Calculated properties

HSE06 hybrid DFT gives Bi$_{4}$GeTe$_{7}$ (space group P$\bar{3}$m1, no. 164) a computed bandgap of 1.0 eV. As measured, it has a band gap of 0.21 eV (powder, temperature dependence of resistivity in the intrinsic region).

HSE06 hybrid DFT predicts that HgCH$_{3}$Cl (space group P2$_{1}$/m, no. 11) has a computed bandgap of 5.0 eV.

HSE06 hybrid DFT gives Gd$_{2}$O$_{2}$Te (space group P$\bar{3}$m1, no. 164) a computed bandgap of 1.5 eV.

HSE06 hybrid DFT gives RbSc(SO$_{4}$)$_{2}$ (space group P$\bar{3}$m1, no. 164) a computed bandgap of 6.2 eV.

HSE06 hybrid DFT gives the sodium silver bromide NaAgBr$_{2}$ (space group R$\bar{3}$m, no. 166) a computed bandgap of 3.5 eV.

DD-r²SCANH with spin-orbit coupling predicts that CaCe(AsO4)2 (space group I-4m2) has a computed bandgap of 4.0 eV.

r2SCAN meta-GGA predicts that RhPt3Zn4 (space group P4/mmm) has a computed bandgap of 0.0 eV.

HSEsol predicts that the sodium yttrium indium telluride NaY$_{2}$InTe$_{4}$ (space group C2/m, no. 12) has a computed bandgap of 1.2 eV.

r²SCAN+rVV10 gives AgHgSbTe3 (space group Cc) a computed bandgap of 0.7 eV.

HSE06 hybrid DFT gives the potassium erbium telluride KErTe$_{2}$ (space group R$\bar{3}$m, no. 166) (remark: 4f levels left out) a computed bandgap of 1.9 eV.

HSE06 hybrid DFT predicts that the cesium barium antimonide CsBaSb (space group P4/nmm, no. 129) has a computed bandgap of 1.6 eV.

r²SCAN+rVV10 predicts that Ag2ReI6 (space group P-62m) has a computed bandgap of 0.1 eV.